Calculated properties

With transition-state theory on rev-vdW-DF2//r²SCAN+rVV10, we obtain for the reaction HfCp2Me2 → Hf(C5H5)2Me* + Me* (HfCp2Me2 = bis(cyclopentadienyl)dimethylhafnium) on clean (111) surface of platinum (1.07 nm² cell, gas at 10 Pa) (remark: this method missed its lab check on sticking probabilities; a lower path may exist; a lower, reacted state exists; its electronic state is in doubt; with estimated vibrations) a log10 of net reaction events per site per second at 150 °C, disregarding competing reactions of 4.1, a log10 of net reaction events per site per second at 250 °C, disregarding competing reactions of 4.1, a log10 of net reaction events per site per second at 350 °C, disregarding competing reactions of 4.1 and a log10 of net reaction events per site per second at 450 °C, disregarding competing reactions of 3.7.

With r²SCAN on r²SCAN+rVV10 geometries, we obtain for a surface Si atom (bonded to H and 2 Si, and to Cl of the adsorbate; level with the adsorbate-free surface's top heavy atom) beside reacted InCl3 (inserted into a surface Si-Si bond) on H-terminated Si(100)-(2×1) (one H per dimer atom) (coverage 0.85 per nm²) (remark: other products may be lower) a ground-state QTAIM charge of Si of 0.98 e and a q<sub>Bader</sub>(Si) with the core hole (hole charge included) of 0.12 e.

Calculations on Si on Hf's site next to Si on Hf's site in HfO2 [Pca21] (in its lowest form at each charge) with r2SCAN (remark: not checked against measurements) yield a lowest principal value of the force dipole tensor at defect charge q = 0 (positive when it dilates the crystal) of -28.8 eV, an intermediate eigenvalue of the elastic dipole tensor in charge state 0 (positive for lattice expansion) of -15.8 eV and a P<sub>1</sub> in the 0 charge state (elastic dipole principal values ordered P<sub>1</sub> ≥ P<sub>2</sub> ≥ P<sub>3</sub>, positive for dilatation of the crystal) of 8.5 eV.

With ωB97X-D3(BJ), we obtain for gaseous Ph⁺ (singlet, cation of: phenyl radical) a Hirshfeld charge of the C atom with no attached H of 0.24 e, a lowest sum of Hirshfeld atomic charges over one CH group of 0.10 e and a highest sum of Hirshfeld atomic charges within one CH group of 0.18 e.

Calculations on the silicon nitride wet-etch step in which H2O cleaves the Si-N bond of the model cluster SiH(OH)<sub>2</sub>-NHSiH<sub>3</sub> in aqueous solution (3 further explicit waters, in pure water, direct path with no adduct) with r²SCAN-D4/SMD//B3LYP-D4 (remark: this method missed its lab check; ωB97M-V's Si-N barriers are far below those from measured etch rates) yield a Δ‡G at 25 °C (greatest increase from the reactants or any preceding local minimum) of 70.7 kJ mol⁻¹ and a base-10 logarithm of the per-bond Eyring rate (s⁻¹) in neat water at 25 °C of 0.4.

With ωB97M-V//PBE0-D3(BJ), we obtain for the gas-phase reaction Zr(iPr)4 → ZrH(iPr)3 + propene (remark: not checked against measurements) a reaction enthalpy ΔH<sub>r</sub> at T = 298 K of 99.0 kJ mol⁻¹, a reaction Gibbs free energy at 298 K and 1 bar of 57 kJ mol⁻¹, a reaction Gibbs free energy at 500 K and 1 bar of 24 kJ mol⁻¹ and a reaction Gibbs free energy at 700 K and 1 bar of -9 kJ mol⁻¹.

Calculations on lone W adatom on a suspended 1H-MoS<sub>2</sub> sheet, one layer thick, with a 21.8° tilt boundary of pentagons and heptagons with Mo-Mo bonds (at its deepest site) with r²SCAN+rVV10 (remark: the spin state depends on the k-mesh) yield an atomic moment of tungsten by Hirshfeld analysis of 0.01 μ_B and a total magnetic moment of 4 μ_B.

Calculations on the gas-phase reaction [InCl2I]2 → 2 InCl2I with a collision-limit estimate on r²SCAN-D4//PBE0-D3(BJ) (remark: not checked against measurements) yield a log10 of the upper limit to the high-pressure-limit rate constant (s⁻¹) at 200 °C of 5.5, a log10 of the upper limit to the high-pressure-limit rate constant (s⁻¹) at 300 °C of 7.9 and a log10 of the upper limit to the high-pressure-limit rate constant (s⁻¹) at 400 °C of 9.6.

Calculations on AlCl3 adsorbed on fluorinated β-Ga2O3(010) with 2.9 terminal and 8.7 bridging F per nm² (intact molecule, surface coverage 0.73 nm^-2) with r²SCAN+rVV10 (remark: the surface is metastable, as it has a lower form) yield a minimum Cl-Ga distance between adsorbate Cl and surface Ga of 2.48 angstrom, a minimum Al-F distance between adsorbate Al and surface F of 1.74 angstrom and a largest Al-Cl bond length change upon adsorption of 0.121 angstrom.

With HSE06, we obtain for migration of the B interstitial in CuAu-I ordered In<sub>0.5</sub>Ga<sub>0.5</sub>As (an ordered alloy, path: the lowest for long-range travel within one plane, charge +1) (remark: not checked against measurements) a ΔP<sub>min</sub>, lowest principal value of the transition-state elastic dipole tensor less the orientational average of the ground-state one (P > 0 for expansion) of -5.3 eV, an intermediate principal value of the saddle-point elastic dipole tensor relative to the orientation-averaged ground state (positive = expansive) of -0.6 eV and a largest principal value of the saddle-point elastic dipole tensor relative to the orientationally averaged ground-state dipole tensor (positive for lattice expansion) of 7.3 eV.

With r2SCAN, we obtain for TlCu4Se3 [P4/mmm] an a-axis length of 3.909 angstrom and a lattice parameter c of 10.159 angstrom. As measured, it has a = 3.976 Å (300 K, powder X-ray diffraction).

Calculations on an O atom (bonded to 3 In; 3.22 Å from the defect) at interstitial H (charge -1; as H on metal; nearest metals In at 1.9 Å, In at 1.9 Å, Zn at 3.5 Å, Zn at 3.5 Å and In at 3.6 Å) in amorphous oxide with a metal composition of In:Ga:Zn = 4:2:3 with HSE06 on r²SCAN geometries (remark: such values missed their lab check; a learned potential made the glass; usually not the lowest form at this charge; includes a lasting rearrangement of the glass) yield a ¹⁷O QCC (C_Q) of 5.66 MHz.

With ωB97M-V/C-PCM//B3LYP-D4, we obtain for aqueous-phase scission of the gallium–phosphorus bond in Ga(OH)<sub>2</sub>(H<sub>2</sub>O)-PH<sub>2</sub> (a molecular model for GaP) by HF (1 further explicit water, etchant at 1 mol/L, a path on which the metal first binds the new group) (remark: this method missed its lab check; the change with temperature is unreliable; the metal has fewer neighbors than in many solids, so may react far more easily than its film; the metal may hold too few waters; ωB97M-V's barriers on metals are below measured ones) a log₁₀(k<sub>TST</sub>/s⁻¹) per bond (80 °C, [etchant] = 1 M) of 2.1.

With rev-vdW-DF2, we obtain for the decomposition of surface-bound MoO<sub>2</sub>I<sub>2</sub> to surface-bound MoO<sub>2</sub>I and I on Mo(110) with 10.7 coadsorbed O atoms per nm² (1.12 nm² cell) (remark: this method missed its lab check on clean surfaces' barriers; the layer rearranges into a higher form than its reference, and a lower one may exist; the layer has a lower arrangement that the search missed; the barrier may be far too high, as the path may not begin at the reactant's lowest pose; no saddle was found on the path) a ΔE from the separately adsorbed products to the top of the proposed path of 1.06 eV.

With HSE06, we obtain for Os at a substitutional site in diamond (C) (in its lowest form at each charge) a (0/1+) donor level above the valence band of 0.41 eV, a dε(+1/0)/dP, referenced to the VBM of 0 meV/GPa and a pressure coefficient of the energy separation from the (+1/0) level up to the CBM of 6 meV/GPa.

Calculations on a near-interface Si dangling bond backed by three C, SiO<sub>2</sub> on 4H-SiC(1-100) (0.3 Å into the 4H-SiC from interface 1) with HSE06 (remark: one site in one model; this method failed its lab check) yield a Fermi level above the 4H-SiC VBM at which charge states +1 and 0 have equal formation energy of 1.57 eV, a +1/0 transition level below the CBM of 4H-SiC of 1.56 eV, a +1/0 CTL referenced to the VBM of amorphous SiO<sub>2</sub> of 3.72 eV, a (+1/0) charge transition level below the CBM of amorphous SiO<sub>2</sub> of 3.75 eV, a Fermi level above the 4H-SiC VBM at which charge states 0 and -1 have equal formation energy of 2.95 eV and a 0/-1 transition level below the CBM of 4H-SiC of 0.18 eV.